crystal, space group, case, measured, theory, work function [eV]
N2 O1 Zr6, No. 58, (0 1 2)-oriented surface, -, r²SCAN, 3.13
Nb1 Re2 Ta2, No. 139, (1 0 7)-oriented surface, -, r²SCAN, 4.41
Na1 Te4 V2, No. 12, (4 0 -1)-oriented surface, -, GGA-PBEsol, 3.87
Co2 Ni1 Pt1, No. 63, (1 1 0)-oriented surface, -, r²SCAN, 5.02
C1 Ga2 Mo2, No. 194, (0001)-oriented surface, -, r²SCAN, 4.58
Cu1 Hf1 Nb2, No. 129, (1 0 3)-oriented surface, -, r²SCAN, 4.51
Co2MnAl, Fm-3m, (331) surface, -, r²SCAN, 4.44
Ag5 In1 Sn1, No. 15, (1 3 1)-oriented surface, -, r²SCAN, 4.40
Os5 Sc1 Zr4, No. 83, (2 1 0)-oriented surface, -, r²SCAN, 4.07
Ge1 Lu5 Pb3, No. 12, (1 3 1)-oriented surface, -, r²SCAN, 3.29
hexagonal C40 titanium disilicide, -, (0001)-oriented surface, TiSi2 (Fddd): work function 3.95 eV, r²SCAN, 3.79
C1 Tc3 Th1, No. 221, (3 1 0)-oriented surface, -, r2SCAN+rVV10, 3.47
H1 Mo4 N3, No. 194, (10-10)-oriented surface, -, GGA-PBEsol, 4.66
LiMg4Cd2Ga, I4/mcm, (211) surface, -, r²SCAN, 3.57
Be6 Ni2 Si1, No. 141, "(1 1 6)-oriented surface, treated as non-magnetic", -, r²SCAN, 4.43
TiMo2, P-3m1, (12-31) surface, -, r2SCAN+rVV10, 3.94
diyttrium carbide electride, -, (10-14)-oriented surface, "Y2C (R-3m): work function 2.9 eV (polycrystal, photoelectron spectroscopy)", r2SCAN+D4, 2.73
B3 Fe1 Mn1 Ni2, No. 62, (1 1 1)-oriented surface, -, r²SCAN, 4.64
Fe3 Ni1, No. 123, (2 1 1)-oriented surface, -, r²SCAN, 4.33
B1 Pd2, No. 58, (1 1 0)-oriented surface, -, r²SCAN, 4.34
InPb2Bi, I4/mmm, (100) surface, -, r²SCAN, 3.93
Hf1 Y1, No. 129, (0 0 1)-oriented surface, -, r2SCAN+D4, 3.23
ordered Zr0.25Ti0.75, No. 191, (10-11)-oriented surface, -, r²SCAN, 3.67
B3 V1, No. 166, (01-12)-oriented surface, -, r²SCAN, 5.10